Computed values

Mn$_4$Mg$_4$Si$_3$Ge in I4mm, #107
functional: DFT (LDA)
remark: not the ground state
heat of formation: -0.23 eV atom⁻¹

MgZn7O8 in P3m1, -3% biaxial strain in the (0001) plane
functional: DFT (PBEsol)
theoretical bandgap: 0.94 eV

MoV$_2$TaP$_4$ in Pmm2, #25
functional: DFT (PBEsol)
incompressibility: 205 GPa

BaAlBO3F2 in P63/m
functional: HSE03
theoretical bandgap: 8.01 eV
measured: BaAlBO3F2 (P-62c): optical gap 7.52 eV (UV absorption edge)

FeNb$_2$ in P$\bar{3}$m1, #164, on the lattice of Nb2Ru
functional: HSE12s
remark: doubtful: the cell isn't fully relaxed
net magnetization: 0.63 Bohr magnetons per atom

PtTe$_2$ in P$\bar{3}$m1, #164
functional: DFT (PBEsol)
average volume per atom: 24.2 A^3/atom
measured: volume 24.43 Å³/atom (diffraction)

RhAu in P$\bar{6}$m2, #187
functional: HISS
density of states within about 0.2 eV of the Fermi energy: 0.306 states/eV per atom
spin polarization near E$_F$: -37.05 %
maximum atom-resolved spin moment: 1.507 μB

Y2SnN2 in I4/mmm
functional: MACE-MPA-0 (machine-learned potential)
remark: doubtful: it relaxed to a cell whose proportions differ from the given one's by over 8%
lowest zone-centre optic mode frequency (negative when imaginary): -81.32 cm⁻¹

purple plague (Al$_2$Au) in Fm$\bar{3}$m, #225, -1.5% biaxial strain in the (111) plane
functional: PET-OMat-S (machine-learned potential)
lowest zone-centre optic mode frequency (negative when imaginary): 212.4 cm⁻¹

SrVF6 in R-3m
functional: SevenNet-0 (machine-learned potential)
remark: without LO-TO splitting
maximum zone-center phonon frequency (no LO-TO splitting): 592 cm⁻¹

Mg$_2$SrBa$_3$S$_6$ in Cm, #8
functional: DFT (PBEsol)
static dielectric constant ε$_0$: 13.8

Cu$_4$RuHf in F$\bar{4}$3m, #216
functional: DFT (PBEsol)
Drude ħω_p (rms average over x, y and z): 2.564 eV
direction-averaged ρλ: 16.61 10⁻¹⁶ Ω m²
ν$_{VRH}$: 0.344
longitudinal sound velocity v$_l$ (polycrystalline): 4.976 km s⁻¹
shear sound speed (polycrystalline): 2.426 km s⁻¹
elastic-constant Debye temperature T$_D$: 345.9 K